Computed values

## ordered Mg0.5Cd0.5InAsTe in Pmn21, #31
r2SCAN results
ΔHf: -0.57 eV per atom

## Li2HgSn2F12 in R-3, #148, (0001) face
r2SCAN+rVV10 results
surface formation energy: 0.61 J m⁻²

## TlSe-type TlInS2 in I4/mcm
r2SCAN+rVV10 results
mass per unit volume: 6.29 g/cm^3
formation energy ΔEcp relative to the most competing phases: 30 meV per atom
atomisation energy per atom: 3.47 eV per atom

## Sc4S4Br in I4/m, #87
r2SCAN results
calculated E_gap: 0.00 eV

## Dy2MgGeO6 in P21/c
HSE06 results
mass per unit volume: 7.91 g/cm^3
formation energy ΔEcp relative to the most competing phases: 8 meV per atom

## CuP2O6 in P2/c, #13
r2SCAN+U+rVV10 results
atomic volume: 11.9 A^3/atom
lab value: CuP2O6 (C2/c): volume 11.86 Å³/atom (diffraction)

## Ag16In7Ga8MoTe16Se16 in P2, #3
r2SCAN+rVV10 results
remark: the magnetic order is undecided
net spin moment: 0.02 μ_B/atom

## CrTi23O48 in P1, #1
r2SCAN+U results
remark: the magnetic order is undecided
net spin moment: 0.03 μ_B/atom

## ScTi2Tc4 in R-3m, (21-37) surface
r2SCAN results
surface formation energy: 2.75 J m⁻²

## HgIn2Se3S in R-3m, #166
r2SCAN+rVV10 results
ΔHf: -0.58 eV per atom

## Ag2CdGeTe3Se in Cm, #8
HSE06 results
calculated E_gap: 0.61 eV

## BaY2PdO5 in P4/mbm, #127
r2SCAN+rVV10 results
rigidity modulus: 72 GPa
Young's modulus: 187 GPa

## Zn4Ga7O4N7HF in Pm, #6, (100) face
HSE06, as a correction to r2SCAN+rVV10 results
IP (HSE06): 8.69 eV
electron affinity χ of the lowest-energy surface calculated with HSE06: 6.39 eV

## NaPtSc6I12 in R-3, #148
r2SCAN+rVV10 results
ΔHf: -1.37 eV per atom

## Ti24CuC9N12 in P-3m1, #164, spin-paired calculation
r2SCAN results
atomic volume: 10.4 A^3/atom

## Sc8Ti7N14 in P-1, #2
r2SCAN results
atomic volume: 10.8 A^3/atom

## CrCo4GeB2 in I4/mcm, #140
r2SCAN results
atomic volume: 10.0 A^3/atom

## Ti3CrC4 in P63/mmc
r2SCAN results
mass per unit volume: 5.26 g/cm^3
formation energy ΔEcp relative to the most competing phases: 18 meV per atom
atomisation energy per atom: 6.72 eV per atom
total DOS at the Fermi energy: 0.08 per eV per atom

## ScInS2 in C2/c
r2SCAN results
net spin moment: 0.00 μ_B/atom

## CsTi12Mo6N21 in P-31m, #162
r2SCAN results
mass per unit volume: 5.77 g/cm^3
atomisation energy per atom: 6.08 eV per atom
total DOS at the Fermi energy: 0.35 per eV per atom

## YOCl in Pmmn, #59, vacancy on the O sublattice
the study of a defect in DD-RSH-CAM (with r2SCAN+rVV10's lattice and size correction) results
anion-vacancy donor transition level below EC calculated with DD-RSH-CAM: 3.25 eV
DD-RSH-CAM acceptor transition level of the defect relative to the valence band maximum: 7.12 eV
DD-RSH-CAM energy separation between the deepest defect level and the nearer of the VBM and CBM: 4.02 eV

## Rb6PbBr8 in R-3, #148
HSE06 results
calculated E_gap: 4.93 eV

## MgNiP in Pnma, #62
r2SCAN results
mass per unit volume: 4.70 g/cm^3
atomisation energy per atom: 3.90 eV per atom
total DOS at the Fermi energy: 0.425 per eV per atom

## wurtzite-derived Zn2SbN3 in Cmc21, #36, (100) face, slab: large
the study of adsorption in HSE06+D4 (starting from r2SCAN+rVV10's structures) results
ΔE_ads of O (HSE06-D4): 2.64 eV
ΔE_ads of S (HSE06-D4): 0.10 eV
HSE06-D4 adsorption energy of O relative to that of S: 2.54 eV